Formula & Space group & Case & Method & Calculated band gap [eV] & experimental value \\
\hline
rhombohedral ordered Sn$_{0.1}$Ge$_{0.3}$Si$_{0.6}$ & R3m, rhombohedral & +2.4% biaxial strain in (0001), no Poisson relaxation & GGA-PBEsol & 0.00 & - \\
β-TiCu$_{3}$ & - & uniaxially strained by -1.5% along [100] & HSE06 & 0.00 & - \\
V2Ga3 & C2/m & - & HSE12 & 0.00 & - \\
ScCdAlO4 & R3m & - & MVS & 2.83 & - \\
tetragonal HfTiZnGa & I$\bar{4}$m2, tetragonal & - & HSE03+SOC & 0.00 & - \\
triclinic AlIn$_{3}$N$_{2}$PAs & P1, triclinic & uniaxially strained by -1% along [001] & HSE06 & 0.93 & - \\
monoclinic Au$_{6}$Sb$_{3}$Te$_{2}$Se & Cm, monoclinic & - & N12 & 0.00 & - \\
CaYPt4In2 & P-6m2 & - & optB88-vdW & 0.00 & - \\
monoclinic CaNb$_{2}$O$_{6}$ & C2/m, monoclinic & - & HSE06 & 5.28 & - \\
tetragonal HfInN$_{2}$ & P4/mmm, tetragonal & - & r²SCAN & 0.00 & - \\
hexagonal ordered W$_{0.75}$Mo$_{0.25}$Se$_{2}$ & P$\bar{6}$m2, hexagonal & at the lattice parameters of W$_{3}$MoS$_{8}$ & rVV10 & 0.61 & - \\
Sr4ZnIn & P4/mmm & +1.2% uniaxial strain along [001] & r²SCAN & 0.00 & - \\
tetragonal BCl & P4$_{2}$/nmc, tetragonal & - & DD-RSH-CAM & 6.24 & - \\
Ba2CaWO6 & I4/m & - & HSE06 & 4.32 & optical gap = 3.6 eV (at room temperature, from the onset of optical absorption) \\
cubic AgTl$_{2}$AlF$_{6}$ & Fm$\bar{3}$m, cubic & - & HISS & 5.74 & - \\
cubic NaAu$_{3}$SnTe$_{4}$ & P$\bar{4}$3m, cubic & - & HSE06 & 0.00 & - \\
monoclinic CsZnInBr$_{2}$Cl$_{4}$ & C2, monoclinic & - & LDA+U & 3.31 & - \\
tetragonal NaScW$_{2}$O$_{8}$ & I$\bar{4}$, tetragonal & - & r²SCAN0 & 6.05 & - \\
Pt2Se2ClF3 & P1 & - & rVV10 & 1.49 & - \\
hexagonal KZnAs & P6$_{3}$/mmc, hexagonal & - & r²SCANh & 1.37 & - \\
monoclinic Ba$_{3}$MoS$_{6}$ & C2/m, monoclinic & - & HSE06 & 0.61 & - \\
tetragonal K$_{2}$PtF$_{4}$ & P4/mmm, tetragonal & - & HSE06@PBE & 3.19 & - \\
monoclinic KAgO$_{2}$ & C2/c, monoclinic & biaxially strained by +1% in the (001) plane & DD-r²SCANH & 4.02 & - \\
InGaO2 & C2/c & - & HSE06 & 0.00 & - \\